{"formula": "MgY2SiO6", "sg": "R-3, #148", "xc": "SevenNet-l3i5+D3(BJ) (machine-learned potential)", "G_Hill [GPa]": 53.13, "Hill Young's modulus EH [GPa]": 144.4, "elastic modulus C11 [GPa]": 298.6, "elastic modulus C12 [GPa]": 145.9, "elastic modulus C13 [GPa]": 85.93, "elastic modulus C33 [GPa]": 304.6}
{"formula": "Ba2TlSbO6", "sg": "I4/m, #87", "case": "at 4 GPa", "xc": "HSE06 hybrid DFT", "calculated bandgap [eV]": 1.81}
{"formula": "CoNi3Ag2", "sg": "P2/m, #10", "xc": "DFT (PBEsol)", "lowest Γ-point phonon frequency excluding acoustic modes (imaginary reported as negative) [cm⁻¹]": 75.48}
{"formula": "CsNa2CuO2", "sg": "I4/mmm, #139", "xc": "WC", "formation energy [eV atom⁻¹]": -1.20}
{"formula": "In2GaP3", "sg": "I-4m2, #119", "case": "at 4 GPa", "xc": "HSE06 hybrid DFT", "calculated bandgap [eV]": 1.92}
{"formula": "NaScBi2O6", "sg": "R3", "case": "+3% biaxial strain in the (0001) plane", "xc": "SCAN0", "calculated bandgap [eV]": 2.32}
{"formula": "copper aluminum sulfide", "sg": "P3m1, #156", "expt.": "CuAlS2 (I-42d): highest zone-centre phonon = 446 cm⁻¹ (single crystal, 300 K, Raman scattering)", "xc": "DFT (PBEsol)", "remark": "without LO-TO splitting", "top zone-centre optical mode [cm⁻¹]": 449}
{"formula": "Cs2B2ZrO6", "sg": "R-3m, #166", "xc": "MACE-MPA-0 (machine-learned potential)", "remark": "without LO-TO splitting", "top zone-centre optical mode [cm⁻¹]": 1128}
{"formula": "ScHfGe4", "sg": "Pm", "xc": "optB86b-vdW", "density of states within about 0.4 eV of the Fermi energy [states/eV per atom]": 0.313}
{"formula": "SrCuRuGe2", "sg": "I-4m2", "xc": "MACE-MPA-0 (machine-learned potential)", "formation energy [eV atom⁻¹]": -0.37}
{"formula": "RbLi2YCl6", "sg": "R-3, #148", "xc": "DFT (PBEsol)", "formation energy [eV atom⁻¹]": -2.13}
{"formula": "wurtzite GaN", "sg": "P63mc", "case": "-2.4% uniaxial strain along [1-100]", "expt.": "unstrained GaN (P63mc): volume = 11.52 Å³/atom (diffraction)", "xc": "SOGGA11", "cell volume per atom [Å^3/atom]": 11.3}
{"formula": "tungsten triselenide", "sg": "Pm-3m, #221", "xc": "HSE06 hybrid DFT", "cell volume per atom [Å^3/atom]": 29.3}
{"formula": "MgPb2SnS4", "sg": "P2/m, #10", "xc": "DFT (PBEsol)", "cell volume per atom [Å^3/atom]": 23.2}
{"formula": "ordered Cs0.2K0.8H", "sg": "C2/m, #12", "case": "-1% biaxial strain in the (001) plane", "xc": "r2SCAN meta-GGA", "static dielectric constant κ": 8.3}
{"formula": "BeSnPAs", "sg": "Cc, #9", "xc": "HSE06 hybrid DFT", "a-axis length [Å]": 7.774, "unit-cell edge length b [Å]": 7.774, "lattice parameter c [Å]": 6.738, "crystal density [g/cm3]": 4.650, "mean distance to the closest neighbouring atom [Å]": 2.292, "angle between the a and c axes of the conventional cell [°]": 125.0}